Within r²SCAN, La2Rh4GaSn3 (space group P-4m2) is found to have a volume of 21.2 Å³ per atom. Within r²SCAN, Sc5Sb3S (space group P63/mcm) is found to have a volume of 21.3 Å³ per atom. La2CuAg (space group Amm2) was studied in r²SCAN, where its volume equals 27.0 Å³ per atom. CuSiF6·4H2O (space group P21/c) was studied in r2SCAN+rVV10, where its volume equals 8.6 Å³ per atom. Experimentally, it has a volume of 8.87 Å³/atom (296 K, diffraction). BaAu6Sn4 (space group P-6) was studied in r²SCAN, where its volume equals 24.1 Å³ per atom. Within r2SCAN+U+rVV10, BaCoBr4 (space group I4_1/amd) is found to have a volume of 36.6 Å³ per atom. Pd8Al2Se (space group C2/m) was studied in r²SCAN, where its volume equals 15.2 Å³ per atom. La2MnN4 (space group Pnma) was studied in r²SCAN, where its volume equals 14.3 Å³ per atom. Within r²SCAN, AgMgVO4 (space group I-4) is found to have a volume of 15.4 Å³ per atom. Hg2NbCl5 (space group I4mm) was studied in r2SCAN+rVV10, where its volume equals 28.3 Å³ per atom. Within r²SCAN, Y2TiCo16 (space group R3m) is found to have a volume of 12.8 Å³ per atom. FeMoN2 (space group P6_3/mmc) was studied in r²SCAN, where its volume equals 9.7 Å³ per atom. Sr4Th3ZrN8 (space group R-3m) was studied in r²SCAN, where its volume equals 17.3 Å³ per atom. C9H6N2O3 (space group P2_1/c) was studied in r2SCAN+rVV10, where its volume equals 9.5 Å³ per atom. Pu2HCl8 (space group P-1) was studied in r2SCAN+U, where its volume equals 27.4 Å³ per atom. Pt3Ga2As (space group Cmcm) was studied in r²SCAN, where its volume equals 17.1 Å³ per atom. Within r²SCAN, MgZn2TeO6 (space group C2/c) is found to have a volume of 11.4 Å³ per atom. Sr2CaMg (space group I4/mmm) was studied in r²SCAN, where its volume equals 43.6 Å³ per atom. Within r²SCAN, BaAgAl2 (space group R-3m) is found to have a volume of 27.0 Å³ per atom. C20H16Cl2N2O4Zn2 (space group P-1) was studied in r2SCAN+rVV10, where its volume equals 10.5 Å³ per atom. In experiments on C20H16Cl2N2O4Zn2 (P-1), the volume is 10.88 Å³/atom (100 K, diffraction). BaCuCm2O5 (space group P4/mbm) was studied in r²SCAN, where its volume equals 14.3 Å³ per atom. Within r²SCAN, Sc2CO (space group Pmmn) is found to have a volume of 12.0 Å³ per atom. La2Al3Ge4 (space group Cmce) was studied in r²SCAN, where its volume equals 20.8 Å³ per atom. Within r²SCAN, ordered ZnGa0.5Al0.5 (space group C2/m) is found to have a volume of 15.5 Å³ per atom.